{"formula": "Ge₈Bi₂AsP₃", "sg": "Pm", "case": "in the Sn₈Bi₂AsP₃ lattice", "xc": "HSE06", "computed electronic band gap [eV]": 0.0}
{"formula": "IrRu₂Ti₃", "sg": "I4/mmm", "case": "+2.4% equibiaxial strain in (001)", "xc": "LDA", "computed electronic band gap [eV]": 0.0}
{"formula": "Pb2HfTiO6", "sg": "Fm-3m", "xc": "HSE06", "computed electronic band gap [eV]": 3.6}
{"formula": "ZnMnAsO", "sg": "P4/nmm", "case": "spins parallel", "xc": "LDA", "computed electronic band gap [eV]": 0.0}
{"formula": "cadmium metaborate", "sg": "I4/m", "case": "-3.6% [001] uniaxial strain", "xc": "HSE06", "computed electronic band gap [eV]": 4.2}
{"formula": "AlGaSbAs", "sg": "Pmm2", "xc": "SCAN", "computed electronic band gap [eV]": 0.4}
{"formula": "Sn₂Tl₄FeSc₂", "sg": "I4/mmm", "xc": "PBEsol+SOC", "computed electronic band gap [eV]": 0.0}
{"formula": "Hg2Cd3Se3Te2", "sg": "Cm", "xc": "PBEsol", "computed electronic band gap [eV]": 0.0}
{"formula": "C11b Cr2Al", "sg": "I4/mmm", "case": "+1% uniaxial strain along [100]", "xc": "HSE12", "computed electronic band gap [eV]": 0.0}
{"formula": "RbSiO", "sg": "I4/mmm", "xc": "HSE06", "computed electronic band gap [eV]": 0.0}
{"formula": "zirconium silicate", "sg": "Cmmm", "lab value": "ZrSiO4 (I41/amd): band gap = 7.1 eV (estimate from synchrotron-excited luminescence spectra)", "xc": "HSE12s", "computed electronic band gap [eV]": 3.3}
{"formula": "niobium pentachloride", "sg": "P6₃/mmc", "lab value": "NbCl5 (C2/m): band gap = 2.7 eV", "xc": "rev-vdW-DF2", "computed electronic band gap [eV]": 2.5}
{"formula": "FeGaCu₂O₄", "sg": "P-6m2", "case": "[1-100]–[0001] shear strain: +2.25%", "lab value": "CuGa0.5Fe0.5O2 (alloy, delafossite, R-3m): optical gap = 3.4 eV (film, direct)", "xc": "HSE06", "computed electronic band gap [eV]": 1.8}
{"formula": "W₃Ge₄", "sg": "I4/mmm", "xc": "HSE06", "computed electronic band gap [eV]": 0.0}
{"formula": "Sc₂Se₂Te", "sg": "Immm", "case": "under biaxial strain of +1% in the (001) plane, other dimensions fixed", "xc": "r2SCAN0", "computed electronic band gap [eV]": 2.5}
{"formula": "NbLi₃S₂Se₂", "sg": "Cmm2", "case": "-0.8% equibiaxial strain in (100)", "xc": "AM05", "computed electronic band gap [eV]": 2.5}
{"formula": "NiRuTi₂Sb₂", "sg": "I-42d", "xc": "HSE12s", "computed electronic band gap [eV]": 0.6}
{"formula": "Al₄Cu₂Rh", "sg": "Cmmm", "case": "+2% equibiaxial strain in (001)", "xc": "HSE06", "computed electronic band gap [eV]": 0.0}
{"formula": "Pb2STe", "sg": "C2/m", "xc": "HSE06", "computed electronic band gap [eV]": 1.1}
{"formula": "Pb₄Au₃CuEu₂", "sg": "C222", "xc": "r2SCAN", "computed electronic band gap [eV]": 0.0}
{"formula": "ZnTiMg", "sg": "P4/nmm", "xc": "PBEsol", "computed electronic band gap [eV]": 0.0}
{"formula": "vanadium monosulfide", "sg": "I4₁md", "case": "in the NbS lattice", "xc": "HSE12s", "computed electronic band gap [eV]": 0.0}
{"formula": "LiAg2SbSe4", "sg": "I-4", "xc": "GW (G₀W₀@r2SCAN)", "computed electronic band gap [eV]": 1.2}
{"formula": "MgCd3Se2Te2", "sg": "Cmmm", "xc": "HSE06", "computed electronic band gap [eV]": 0.0}
{"formula": "IrCa₈", "sg": "Fm-3m", "xc": "HSE06", "computed electronic band gap [eV]": 0.0}
{"formula": "AlCo₈NbTi₂", "sg": "Fmmm", "case": "+2% equibiaxial strain in (001)", "xc": "r2SCAN+rVV10", "computed electronic band gap [eV]": 0.0}
{"formula": "PdNSe2F6", "sg": "Cmmm", "xc": "HSE06+D3(BJ)", "computed electronic band gap [eV]": 0.0}
{"formula": "Gd2S3-type Y2O3", "sg": "Pnma", "case": "-2% uniaxial strain along [010]", "lab value": "unstrained Y2O3 (bixbyite, Ia-3): band gap = 5.5 eV", "xc": "HSE06", "computed electronic band gap [eV]": 4.3}
{"formula": "In₅AgAu₃", "sg": "I-4m2", "xc": "r2SCAN", "computed electronic band gap [eV]": 0.0}
{"formula": "C₃H₆CrN₂O₆", "sg": "P2₁/m", "case": "-2.25% equibiaxial strain in (001)", "xc": "HSE06", "computed electronic band gap [eV]": 2.8}
{"formula": "PdZr₂Si₂", "sg": "Immm", "case": "+2% [010] uniaxial strain", "xc": "MS1", "computed electronic band gap [eV]": 0.0}
{"formula": "AtIBr₂", "sg": "Cmc2₁", "case": "under 2 GPa pressure", "xc": "rev-vdW-DF2", "computed electronic band gap [eV]": 0.2}